When YBiCr2O6 (R3) (+2.4% biaxial strain in the (0001) plane) is calculated with PBE, the net moment is 0.60 μB per atom.
We ran rev-vdW-DF2 on CdI2-type FeBr2 (P-3m1) and found that its net moment is 0.00 μB per atom. Experimentally, it has a saturation moment per atom of 1.416 μB (in a saturating field, 4.2 K, magnetization above the metamagnetic transition at 3.15 T).
We ran SevenNet-0 (machine-learned potential) on yttrium orthoaluminate (#140) (remark: without LO-TO splitting) and found that its top optical phonon is 766 cm⁻¹.
We ran PBEsol on ordered Sc₀.₇₅Al₀.₂₅N (#65) (+2% uniaxial strain along [001]) and found that its volume is 10.6 Å³ per atom.